Calculated properties

Calculations on V2Ti2O7 (space group C2/m) with hybrid DFT (HSE06) yield a computed band-gap energy of 2.7 eV.
Calculations on phosphorus at the oxygen position (P$_{\mathrm{O}}$) in Sr$_{2}$CoO$_{2}$Br$_{2}$ (space group I4/mmm) (on 1 of 10 sublattice sites) with DFT (r2SCAN) yield a DOS within ~0.4 eV of E$_{F}$ of 0.067 states/eV per atom, a degree of spin polarisation around E$_{F}$ of -43.14 %, a total magnetic moment per cell of 14 μB and a maximum site-projected spin moment of 2.494 μB.
Calculations on a CaPdMnGe$_{2}$(100) slab (space group I$\bar{4}$m2) (4.1 Å thick layer) with PBEsol+DMFT yield a long-time d-shell moment in the paramagnet (maximum over sites) of 3.808 μB and a maximum short-time (τ = 0) d-shell moment of 3.891 μB.
With DFT (r2SCAN), we obtain for Y$_{2}$Fe$_{2}$CSi$_{2}$ (space group C2/m) a computed band-gap energy of 0.0 eV. When Y2Fe2CSi2 (C2/m) is measured, the band gap is 0 eV (a metal, no gap).
With PET-OMAD-S (machine-learned potential), we obtain for Zr3TiW2Si4 (space group Amm2) a bulk elastic modulus of 166 GPa.
Calculations on FePd$_{2}$Pt$_{2}$ (space group Cm) with DFT (PBEsol) yield a bulk elastic modulus of 226 GPa.
With DFT (PBEsol), we obtain for a LuAuSi(11$\bar{2}$0) slab (space group P$\bar{6}$m2) (8.5 Å thick layer) a work function φ of 4.4 eV.
Calculations on an Al$_{5}$NP$_{3}$As(100) slab (space group Imm2) (3.8 Å thick layer) with DFT (PBEsol) yield a conduction band minimum below the vacuum level of 4.1 eV.
With HISS, we obtain for Al$_{3}$BP$_{3}$As (space group Pmm2) a computed largest E$_{g}$ near the Fermi energy of 1.656 eV and a computed HOMO-LUMO energy gap ΔE$_{HL}$ of 1.656 eV.
With AM05, we obtain for ordered W$_{0.75}$Mo$_{1.25}$N (space group Pmm2) a DOS within ~0.4 eV of E$_{F}$ of 0.653 states/eV per atom.
Calculations on a sheet of Ti2ZrMoSe8 (space group C2/m) (2 layers) with DFT-LDA yield a magnetic moment of 0.0 μB/atom.
Calculations on phosphorus at the sulfur position (P$_{\mathrm{S}}$) (next to 1 Ag and 3 In) in AgInS$_{2}$ (silver indium disulfide) (space group Pmn2$_{1}$) (on 1 of 16 sublattice sites) with DFT (r2SCAN) yield a lattice parameter a of 4.089 angstrom, a length of lattice vector b of 8.317 angstrom, a unit-cell edge length c of 5.851 angstrom, a mean dopant–neighbour distance over the 4 closest atoms of 2.492 angstrom and a ΔV$_{atom}$/V$_{atom}$ of -0.346 %.